Simulation summary

According to PBE, tetragonal Sn2BiNbO6 [P4/mmm, no. 123] has a formation energy of -1.3 eV/atom.
According to PBE+U, hexagonal Rb3MgFe2F9 [P63/mmc, no. 194] has a lattice constant a of 6.045 Å and a lattice constant c of 14.54 Å.
At the RPBE level, tetragonal BaSrTa2O6 [P4/mmm, no. 123] (remark: doubtful: the k-mesh, or the interpolation on it, may be too coarse) shows a density of states at the Fermi level of 0.241 states/eV per atom.
According to PBEsol, Sc2YN3 [C2/m] (on the lattice of Sc2InN3) has a density of states within about 0.4 eV of the Fermi level of 0.047 states/eV per atom.
At the r²SCAN+D3(BJ) level, Sn2GeSe6 [P-31m] shows a hole mass (harmonic mean over directions) of 0.405 m_e.
According to SevenNet-l3i5 (machine-learned potential), monoclinic Cd4ZnSeS4 [Cm, no. 8] (uniaxial strain ∥ [010]: -2.4%) has a volume of 25 Å³/atom.
According to Vashishta (force field), α-cristobalite silicon dioxide [P41212, no. 92] (uniaxial strain ∥ [110]: +1%) has an energy relative to the unstrained cell of 0.221 meV/atom and a uniaxial stress, positive in tension of 0.513 GPa.
At the rSCAN level, hexagonal diamond Si [P63/mmc] (remark: doubtful: it includes the strain energy of another functional's geometry) shows an energy relative to the diamond structure of 13.31 meV/atom.
At the PBEsol level, trirutile-type magnesium tantalate (under an applied pressure of 8 GPa) shows a static dielectric constant of 27. As measured, MgTa2O6 (P42/mnm) at ambient pressure has a static permittivity of 30.3 (ceramic, at microwave frequency).
At the PBEsol level, rhombohedral MoNbSi2 [R-3m, no. 166] shows a volume of 16 Å³/atom.
According to PBEsol, rhombohedral GaAlSe3 [R-3c, no. 167] has a formation energy of -0.5 eV/atom.
According to PBE, chalcopyrite copper indium sulfide [I-42d, no. 122] ((100) plane strained biaxially by -3%, remaining dimensions unchanged) has a mean distance to the nearest neighbour of 2.327 Å, a shortest distance from In to its first shell of neighbours of 2.475 Å and a longest distance from In to its first shell of neighbours of 2.478 Å.
At the PBE level, trigonal Ti3Ta5C4 [P3m1, no. 156] shows a density of states within about 0.4 eV of the Fermi level of 0.642 states/eV per atom.
According to MACE-MPA-0 (machine-learned potential), monoclinic PdNi3Ge2Si2 [Pm, no. 6] (biaxial ε∥ = +2%, (001) plane) has a volume of 14 Å³/atom.
At the PBE level, a nanosheet of InAsS4 (both in-plane lattice constants changed by +1%) shows a work function of 6.2 eV.
According to vdW-DF-cx, CaZnTe2 [R-3m] has an elastic constant C13 of 33.51 GPa, an elastic constant C33 of 86.06 GPa, an elastic constant C44 of 21.90 GPa, a Poisson's ratio (Hill average) of 0.318, a longitudinal speed of sound in a polycrystal of 3.841 km/s and a transverse speed of sound in a polycrystal of 1.983 km/s.
At the PBEsol level, orthorhombic TaOTe [Pmn21, no. 31] shows a density of states within about 0.2 eV of the Fermi level of 0.603 states/eV per atom.
According to GFN1-xTB (tight binding), 6H-silicon carbide [P63mc, no. 186] (biaxial ε∥ = +0.8%, (0001) plane) has a volume of 11 Å³/atom. Experiment gives unstrained SiC (6-layer polytype, P63mc) a volume of 10.36 Å³/atom (diffraction).
According to PBEsol, cubic Laves phase Au2Pb (biaxial ε∥ = -2%, (001) plane) (remark: doubtful) has an energy relative to the unstrained cell of 5.991 meV/atom.
At the r²SCAN+rVV10 level, tetragonal Pb2BiNbO6 [P4/mmm, no. 123] shows a calculated band gap of 0.0 eV.
According to WC, tetragonal ZrMoC2 [P4/mmm, no. 123] has a volume of 11 Å³/atom.
At the rev-vdW-DF2 level, trigonal Ge2SbGaTe5 [P3m1, no. 156] (biaxial ε∥ = -1%, (0001) plane) shows a strain normal to the (0001) plane of 1.220 %.
According to PET-OMat-S (machine-learned potential), NaCl-type strontium sulphide (remark: without LO-TO splitting) has a highest zone-center phonon of 172 cm-1. In experiments on it, the zone-centre TO phonon is 194 cm⁻¹ (NaCl type).
According to PBEsol, trigonal GaAl2AsSb2 [P3m1, no. 156] (remark: doubtful: the gap is so narrow that the bands may be crossed or inverted) has a calculated band gap of 0.0 eV.